PET-OMat-S+D3(BJ) (machine-learned potential) predicts that ScCl3 [R-3] (+1.5% biaxial strain in the (0001) plane) has a volume of 26.4 Å^3/atom. Experimentally, unstrained ScCl3 (R-3) has a volume of 26.11 Å³/atom (293 K, diffraction).
r2SCAN+D3(BJ) gives cubic CuNaO [F-43m, cubic] (remark: doubtful: it includes the strain energy of another functional's geometry) an enthalpy of formation of -0.56 eV/atom.
MACE-MPA-0 (machine-learned potential) gives ScNbSn4 [I422] (-1.5% biaxial strain in the (110) plane) a strain energy per atom of 3.723 meV atom⁻¹ and an average in-plane stress (tensile positive) of -1.734 GPa.
PBE predicts that simple cubic Si has an elastic constant C44 of 12.86 GPa and a Hill-averaged Poisson ratio of 0.375. Experiment gives Si (Fd-3m) a Poisson's ratio of 0.279.
HSE06@PBE gives rhombohedral ordered CdS0.5Se0.5 [R3m, rhombohedral] a calculated Eg^dir of 1.520 eV.
PBE+D3(BJ) gives Li2GeO3 [Cmc21] (remark: doubtful) a reciprocal of the direction-averaged inverse hole effective mass of 2.978 m_0.
AM05 gives hexagonal VHf [P-6m2, hexagonal] (at p = 20 GPa) a density of states N(E) averaged over approximately EF ± 0.2 eV of 1.701 states/eV per atom, an average Fermi velocity of 2.346 10⁵ m/s and a largest single-site spin moment (m_max) of 0.000 μB.
PW91 predicts that cubic HfSiO4 [F-43m, cubic] has a calculated Eg^dir of 5.118 eV.
LDA gives rhombohedral Ge2Bi2Te5 [R3m, rhombohedral] (-1.5% strain along the [1-100] axis, no transverse cell relaxation) (remark: doubtful: the gap is so narrow that the bands may be crossed or inverted) a calculated Eg^dir of 0.304 eV.
rev-vdW-DF2 gives a sheet of WS2 a work function φ of 5.84 eV.
PBEsol gives orthorhombic Bi2Ag2Au [Cmce, orthorhombic] (ε_biax = -2.4% in the (100) plane) a strain energy per atom of 11.28 meV atom⁻¹ and an average in-plane stress (tensile positive) of -3.732 GPa.
GW (G0W0@PBE) gives orthorhombic HfGeO4 [Cmmm, orthorhombic] a calculated band gap Eg of 2.99 eV.
HSE03 gives trigonal Ga2AlN3 [P3m1, trigonal] a calculated Eg^dir of 3.642 eV. In experiments on Ga2AlN3 (alloy, P63mc), the band gap is 4.09 eV (film, photoluminescence peak).
SevenNet-0 (machine-learned potential) predicts that GeGa2Se2Te2 [I-4m2] (remark: without LO-TO splitting) has a maximum zone-center phonon frequency (no LO-TO splitting) of 235 cm-1.
PBEsol gives gamma′-Co4N a volume of 9.9 Å^3/atom.
GFN1-xTB (tight binding) predicts that tetragonal ordered InAs0.5P0.5 [P-4m2, tetragonal] (+1% [001] uniaxial strain) has a volume of 27.3 Å^3/atom.
LDA predicts that CoSi [Fm-3m] has a density of states N(E) averaged over approximately EF ± 0.2 eV of 0.717 states/eV per atom.
PET-MAD-S 1.6 (machine-learned potential) predicts that Ga3Al3P5As [Pmm2] has a softest optical mode frequency at q = 0 (negative if unstable) of 69.19 cm-1.
HSE06@PBE gives InGaAl2Se6 [R3] (+2% uniaxial strain along [11-20], other dimensions held) (remark: doubtful: the step to a band edge, which was taken from another method's bands, may not hold here) a calculated band gap Eg of 0.79 eV.
PBE gives NdLaCo10 [Pmmm] a volume of 14.3 Å^3/atom.
SevenNet-l3i5+D3(BJ) (machine-learned potential) gives rhombohedral ordered Mg0.2Hg0.8O [R3m, rhombohedral] a volume of 16.8 Å^3/atom.
PET-OMat-S (machine-learned potential) predicts that hexagonal CdS (ε_biax = -0.75% in the (0001) plane) has a strain energy per atom of 0.821 meV atom⁻¹ and an average in-plane stress (tensile positive) of -0.674 GPa.
HSE06 predicts that tetragonal ordered Hg0.5Cd0.5S0.5Te0.5 [P-4m2, tetragonal] has a calculated band gap Eg of 0.50 eV.
CHGNet 0.3.0+D3(BJ) (machine-learned potential) predicts that tetragonal LaSi2NbO8 [I-4m2, tetragonal] (ε_biax = +0.8% in the (100) plane) has a volume of 12.1 Å^3/atom.